Compound & Symmetry & Case & Method & Remark & Result & experimental value \\
\hline
Zr8Pt2AgAu & I4/mmm & -1.6% biaxial strain in the (100) plane & GGA-PBEsol & without LO-TO splitting & highest zone-center phonon frequency 236 cm⁻¹ & - \\
Mg3Y2La & No. 123 & - & MACE-MPA-0 (machine-learned potential) & - & shear modulus (Hill average) 24.17 GPa; Young's modulus (Hill average) 60.19 GPa; elastic constant C11 56.21 GPa; elastic constant C12 30.97 GPa; elastic constant C13 31.53 GPa; elastic constant C33 53.52 GPa & - \\
MgZnS2 & No. 160 & (0001)-plane biaxial strain: -4.5%, cell clamped out of plane & r2SCAN meta-GGA & - & mean distance to the nearest neighbour 2.298 Å; shortest distance from Mg to its first shell of neighbours 2.342 Å; longest distance from Mg to its first shell of neighbours 2.386 Å & - \\
Ge3Sn & P3m1 & - & BEEF-vdW & - & calculated band gap 0.00 eV & - \\
Nb2WTaC4 & No. 8 & - & HSE06 hybrid DFT & - & formation energy -0.22 eV per atom & - \\
LaAgSi & No. 109 & biaxially strained by -2.4% in the (001) plane & HSE06 hybrid DFT & without LO-TO splitting & highest zone-center phonon frequency 306 cm⁻¹ & - \\
LuHfN & No. 187 & - & GGA-PBEsol & without LO-TO splitting & highest zone-center phonon frequency 557 cm⁻¹ & - \\
6H-SiC & No. 186 & biaxially strained by +1% in the (11-20) plane & GFN1-xTB (tight binding) & - & volume 11.5 Å³ per atom & unstrained SiC (6-layer polytype, P63mc): volume = 10.36 Å³/atom (diffraction) \\
MgZnSSe & R3m & +1.5% biaxial strain in the (10-10) plane & HSE06 hybrid DFT & - & calculated smallest direct gap 2.580 eV & - \\
LaInSb2Te6 & Imm2 & - & SevenNet-l3i5 (machine-learned potential) & - & lowest optical phonon at the zone centre (negative if imaginary) -65.50 cm⁻¹ & - \\
SiGe2 & No. 58 & - & HSE06 hybrid DFT & without LO-TO splitting & highest zone-center phonon frequency 337 cm⁻¹ & - \\
SrRhO6I & No. 149 & - & r2SCAN+D3(BJ)-ATM & - & volume 13.9 Å³ per atom & - \\